compound; symmetry; system; measured; method; remark; result
Bi3Ni4Sb; P-3m1; P-3m1 ordered phase, 50% dissimilar pairs; -; WC; doubtful: it includes the strain energy of another functional's geometry; energy relative to the P-6m2 order -0.087 meV/atom
CuIrNi; I4mm; at a pressure of 3 GPa; -; r2SCAN; -; "density of states within about 0.2 eV of the Fermi level 1.225 states/eV per atom; mean Fermi velocity 2.758 10⁵ m/s"
NbPb2AlO6; Pmm2; -; -; LDA; doubtful: it includes the strain energy of another functional's geometry; formation energy -2.51 eV/atom
ZrAu2PbSe4; Imm2; -; -; MS2; -; density of states within about 0.2 eV of the Fermi level 0.188 states/eV per atom
zinc-blende HgSe; F-43m; -2.4% biaxial strain in the (111) plane; -; PBEsol; -; lowest optical phonon at the zone centre (negative if imaginary) 133.1 cm⁻¹
GaInSSe; P3m1; -; -; PBE+D3(BJ); -; formation energy -0.57 eV/atom
Er2Si2O7; C2/m; -; ordered moment 6.61 μB (C-type thortveitite, monoclinic, for Er, 0.32 K, neutron powder diffraction); r2SCAN; -; largest spin moment on one atom 2.927 μB
ordered Mg0.5Zn0.5O; Pmn2_1; -; -; r²SCAN+rVV10; -; formation energy -2.28 eV/atom
Nb3Al3C4; P3m1; -; -; rev-vdW-DF2; doubtful: it includes the strain energy of another functional's geometry; formation energy 0.07 eV/atom
CrTa7N8; P-3m1; -; -; PBEsol; -; density of states within about 0.4 eV of the Fermi level 0.360 states/eV per atom
GaInTl2Se4; I-42m; +4.5% strain along the [001] axis, no transverse cell relaxation; -; PBE; -; "mean distance to the nearest neighbour 2.766 Å; shortest distance from Se to its first shell of neighbours 2.492 Å; longest distance from Se to its first shell of neighbours 2.675 Å"
cinnabar-type mercuric telluride; -; -; -; PBEsol; -; energy relative to the P3121 structure -0.65 meV/atom